In experiments on CoSi (P213), the bulk modulus is 207 GPa. DFT (PBEsol) gives B20 cobalt monosilicide a compression modulus of 242 GPa.
DFT (PBEsol) predicts that Sc3CoNi2 (space group P4/mmm) has a compression modulus of 121 GPa.
DFT (PBEsol) predicts that orthorhombic C2 N1 V3 (space group No. 71) has a compression modulus of 331 GPa.
DFT (PBEsol) predicts that trigonal Cs1 Hg1 I6 In1 (space group No. 149) has a compression modulus of 11 GPa.
PET-MAD-S 1.6 (machine-learned potential) predicts that BaAg2Al (space group R-3m) has a compression modulus of 41 GPa.
PET-MAD-S 1.6 (machine-learned potential) predicts that Mg2SnGeN4 (space group I-4) has a compression modulus of 139 GPa.
DFT (PBEsol) predicts that Ti2NbCN2 (space group Imm2) has a compression modulus of 299 GPa.
HSE06 hybrid DFT predicts that TaPt2 (space group Immm) has a compression modulus of 280 GPa.
DFT (PBEsol) predicts that monoclinic Cd1 Cl2 I4 Ir1 Rb1 (space group No. 5) has a compression modulus of 14 GPa.
r2SCAN+rVV10 predicts that Sn3Ge2Se10 (space group P-3m1) (remark: doubtful: it relaxed to a cell whose proportions differ from the given one's by over 8%) has a compression modulus of 34 GPa.
PET-MAD-S 1.6 (machine-learned potential) predicts that rhombohedral La1 N2 Ti1 (space group No. 166) has a compression modulus of 179 GPa.
PBE0 predicts that tetragonal Ba2 Bi1 Na2 Sb1 (space group No. 115) has a compression modulus of 22 GPa.
SOGGA gives cubic Cu1 Ga1 Ir1 Pd1 (space group No. 216) a compression modulus of 229 GPa.
PET-MAD-S 1.6 (machine-learned potential) predicts that Al8Si (space group I4/mmm) has a compression modulus of 88 GPa.
GFN1-xTB (tight binding) gives Ag2MgI4 (space group P-42m) a compression modulus of 15 GPa.
PET-OMat-S (machine-learned potential) predicts that rhombohedral Ga1 In3 N5 Y1 (space group No. 160) has a compression modulus of 120 GPa.